Within GGA-PBEsol, rhombohedral MgVN2 (space group R-3m, No. 166) (remark: without LO-TO splitting) is found to have a highest Γ-point phonon frequency of 713 cm-1.
cubic spinel Zn2GeO4 was studied in GGA-PBEsol (remark: without LO-TO splitting), where its highest Γ-point phonon frequency equals 720 cm-1. Experimentally, Zn2GeO4 (R-3) has a highest zone-centre phonon of 802 cm⁻¹ (micro-Raman).
Within GGA-PBEsol, tetragonal FeIr2Rh (space group I-4m2, No. 119) (at 6 GPa) (remark: without LO-TO splitting) is found to have a highest Γ-point phonon frequency of 230 cm-1.
Within PET-OMat-S (machine-learned potential), hexagonal Zr3Rh2NiGa3 (space group P-62m, No. 189) (remark: without LO-TO splitting) is found to have a highest Γ-point phonon frequency of 224 cm-1.
CoB (space group P-6m2) (on the lattice of RuB) was studied in GGA-PBEsol (remark: without LO-TO splitting), where its highest Γ-point phonon frequency equals 366 cm-1.
Within EAM (force field), gamma′-Ni3Al (space group Pm-3m) (+1.2% biaxial strain in the (110) plane) (remark: without LO-TO splitting) is found to have a highest Γ-point phonon frequency of 373 cm-1.
VRh (space group Cmmm) was studied in r²SCAN (remark: without LO-TO splitting), where its highest Γ-point phonon frequency equals 330 cm-1.
triclinic CoSnCl5F (space group P1, No. 1) (at 2 GPa) was studied in HSE (remark: without LO-TO splitting), where its highest Γ-point phonon frequency equals 427 cm-1.